We ran hybrid DFT (HSE06) on Al2C (aluminum carbide) in No. 164 and found that its mean atomic volume is 15.2 Å^3/atom.
We ran optPBE-vdW on Y3LuO6 (yttrium lutetium oxide) in No. 156 and found that its mean atomic volume is 13.6 Å^3/atom.
We ran rev-vdW-DF2 on CuIn3N2S2 in No. 115 and found that its mean atomic volume is 18.4 Å^3/atom.
We ran Stillinger-Weber (force field) on GaN (gallium nitride) ([1-100] axis strained uniaxially by -1.2%) and found that its mean atomic volume is 11.4 Å^3/atom. In experiments on unstrained GaN (P63mc), the volume is 11.52 Å³/atom (diffraction).